Simulation summary

With GGA-PBEsol, we obtain for Sn3GeO8 (Immm) a highest zone-centre vibration of the computed cell of 768.5 cm⁻¹ and an energy of mixing from GeO2 and SnO2 in the P42/mnm structure of 31.18 meV/atom. Calculations on rhombohedral BiFeO$_3$ (R3c) with DSH yield a theoretical band gap of 4.35 eV. With GGA-PBEsol, we obtain for LaGaOSe2 (Pbcm) a theoretical band gap of 1.46 eV. Calculations on triclinic Zn$_3$CdBi$_2$P$_2$N$_8$ (P1) (on the lattice of Zn3CdIn2P2N8) with HISS yield a theoretical band gap of 2.60 eV. With OFR2, we obtain for tetragonal calcium silver zinc silicide (CaAgZnSi$_2$) (I$\bar{4}$m2) (+1.5% biaxial strain in the (001) plane) a density of states within about 0.2 eV of the Fermi level of 0.209 states/eV per atom, an energy relative to the unstrained cell of 3.177 meV/atom and a mean in-plane stress, positive in tension of 2.158 GPa. With r²SCAN, we obtain for monoclinic Ba$_2$SiSe$_4$ (P2$_1$/m) a mean distance from Se to its nearest neighbour of 2.271 Å. With HSE06+D3(BJ), we obtain for monoclinic InSbS$_3$ (C2/m) (+0.5% biaxial strain in the (100) plane) (remark: without LO-TO splitting) a highest zone-center phonon of 332 cm⁻¹. Calculations on perovskite-type SmRh$_3$B with PET-OMat-S (machine-learned potential) yield a volume of 15.1 Å³ per atom. As measured, it has a volume of 14.76 Å³/atom (diffraction). With RS-DDH, we obtain for rhombohedral cesium potassium platinum hydride (CsKPtH$_2$) (R3m) a theoretical band gap of 4.15 eV. Calculations on triclinic MgGaAlSeS$_2$Te (P1) (+1.6% biaxial strain in the (001) plane) with HSE yield a theoretical band gap of 2.94 eV. Calculations on tetragonal LaTaN$_2$Te (P4mm) with r²SCAN (remark: doubtful: the gap is so narrow that the bands may be inverted) yield an electron effective mass of 0.41 electron masses. With GGA-PBEsol, we obtain for orthorhombic Mo-Ir compound MoIr$_5$ (Cmmm) (on the lattice of CrIr5) a lowest optical phonon at the zone centre (negative if imaginary) of 126.0 cm⁻¹. Calculations on orthorhombic Al$_4$GaP$_3$Se$_3$ (Pmm2) with DFT-LDA yield a theoretical band gap of 0.93 eV. With BLYP, we obtain for monoclinic indium hafnium oxide (In$_2$Hf$_2$O$_7$) (C2/m) a volume of 16.2 Å³ per atom. Calculations on ordered Mg0.75Cd0.25S0.25Se0.25Te0.5 (Cm) with r²SCAN (remark: without LO-TO splitting) yield a highest zone-center phonon of 307 cm⁻¹. With GGA-PBEsol, we obtain for tetragonal Sr$_2$Cu$_2$HgO$_2$Se$_2$ (I4/mmm) a volume of 18.2 Å³ per atom. Calculations on HfAs (R3m) with GGA-PBEsol yield a theoretical band gap of 0.00 eV. Calculations on cubic ordered CdS$_{0.25}$Se$_{0.75}$ (P$\bar{4}$3m) with r²SCAN (remark: without LO-TO splitting) yield a highest zone-center phonon of 255 cm⁻¹. Calculations on trigonal Hf$_3$SSe$_2$Te$_3$ (P3m1) (-3% biaxial strain in the (0001) plane) with HSE06+D3(BJ) yield a theoretical band gap of 0.00 eV. Calculations on orthorhombic francium cesium bromide (FrCs$_3$Br$_4$) (Cmmm) (-2.25% biaxial strain in the (010) plane, other dimensions held) with HSE yield a theoretical band gap of 5.40 eV. Calculations on tetragonal ordered Sn$_{0.5}$Ge$_{0.25}$Si$_{0.25}$ (P$\bar{4}$m2) with GFN1-xTB (tight binding) yield a shear modulus (Hill average) of 17.71 GPa, a Young's modulus (Hill average) of 48.76 GPa, an elastic constant C11 of 90.29 GPa, an elastic constant C12 of 54.13 GPa, an elastic constant C13 of 55.45 GPa and an elastic constant C33 of 83.35 GPa. Calculations on monoclinic ordered Pd$_5$Zn$_{0.5}$Cd$_{0.5}$ (C2/m) with r²SCAN yield a mean distance from the Cd site to its 12 nearest neighbours of 2.803 Å. With r²SCAN, we obtain for Mg2Sc6O (Fm-3m) a lowest optical phonon at the zone centre (negative if imaginary) of 62.31 cm⁻¹. With DFT-LDA, we obtain for tetragonal silver manganese lead telluride (Ag$_2$MnPbTe$_4$) (I$\bar{4}$2m) (remark: doubtful: it includes the strain energy of another functional's geometry) a formation energy of 0.09 eV per atom. With HSE, we obtain for Sr3Fe2PbO9 (P-3m1) a magnetic moment of 0.53 μB per atom. With BLYP+SOC, we obtain for rhombohedral indium gallium zinc oxide (InGaZnO$_4$) (R3m) (+1.5% uniaxial strain along [1-100]) a theoretical smallest direct gap of 1.351 eV. In the lab, unstrained InGaZnO4 (R-3m) shows a band gap of 3.5 eV (single crystal). With DFT-LDA, we obtain for cubic double perovskite Sr$_2$AlTaO$_6$ (-2.4% uniaxial strain along [001]) a theoretical band gap of 3.53 eV. Calculations on orthorhombic calcium yttrium carbide (CaYC$_4$) (Cmmm) (+1% uniaxial strain along [001]) with HSE (remark: without LO-TO splitting) yield a highest zone-center phonon of 1865 cm⁻¹. With SCAN, we obtain for orthorhombic Nb-Mo-Al compound NbMo$_2$Al$_9$ (Fmmm) a formation energy of -0.36 eV per atom. With HSE, we obtain for tetragonal Rb$_5$AgO$_2$Te (P4/mmm) a lowest optical phonon at the zone centre (negative if imaginary) of 44.26 cm⁻¹. Calculations on rhombohedral Mg$_3$BeSTe$_3$ (R3m) with B3LYP yield a lowest optical phonon at the zone centre (negative if imaginary) of 71.46 cm⁻¹. Calculations on monoclinic zirconium sulfide (ZrS$_2$) (P2$_1$/c) with SCAN+rVV10 yield a theoretical band gap of 1.00 eV. Experimentally, ZrS2 (1T, P-3m1) has a band gap of 1.68 eV.